Simulation summary

1. cubic perovskite O₃PbTi, input space group Pmmm, No. 47: DFT-PBE V/N 12.5 A^3/atom; vs lab value: O3PbTi (P4mm): volume 12.67 Å³/atom (158 K, diffraction)
2. vacancy-ordered double perovskite Br₆K₂Se: DFT-PBE V/N 33.8 A^3/atom; vs lab value: volume 30.91 Å³/atom (diffraction)
3. monoclinic GeO₈Zr₃ (No. 12): vdW-DF2 V/N 12.9 A^3/atom; vs lab value: GeO8Zr3 (I-42m): volume 10.91 Å³/atom (diffraction)
4. rhombohedral HfLa₄O₁₄Ti₃ (No. 166), -3.6% biaxial strain parallel to (0001), zero out-of-plane strain: DFT-PBE average distance from each atom to its closest neighbor 2.041 Å, shortest O–neighbor distance in the first coordination shell 1.945 Å, largest O–ligand distance in the first coordination shell 2.240 Å
5. TaCrCN (P3m1), on the lattice of TaMoCN: DFT (r2SCAN) mean density of states in a window of roughly ±0.2 eV centred on E_F 0.497 states/eV per atom, average band velocity magnitude at E_F 2.206 10⁵ m/s
6. orthorhombic O₆PbSrZr₂ (No. 65): MACE-MPA-0 (machine-learned potential) E_f -2.99 eV atom⁻¹
7. hexagonal Cl₃Y (No. 176), at 1 gigapascals: DFT (r2SCAN) conduction-band effective mass 1.14 m_0
8. rhombohedral AsFe₃O₇ (No. 160), FM spin arrangement: HSEsol highest spin moment of any atom 4.235 Bohr magnetons
9. monoclinic CN₃Nb₂Ta₂ (No. 8): DFT (r2SCAN) shortest N–neighbor distance in the first coordination shell 2.178 Å, largest N–ligand distance in the first coordination shell 2.358 Å
10. monoclinic In₄N₂PSb (No. 8), +1% (001) biaxial strain: DFT-PBEsol mean density of states in a window of roughly ±0.2 eV centred on E_F 0.228 states/eV per atom, strain energy per atom 1.014 meV per atom, average in-plane normal stress (+ tensile, − compressive) 0.845 GPa
11. tetragonal ordered Sn₀.₅Si₀.₅O₂ (No. 141): HSE06@PBE calculated direct gap E_g,dir 4.155 eV
12. orthorhombic CuF₄Zn (No. 65): SevenNet-0 (machine-learned potential) V/N 11.9 A^3/atom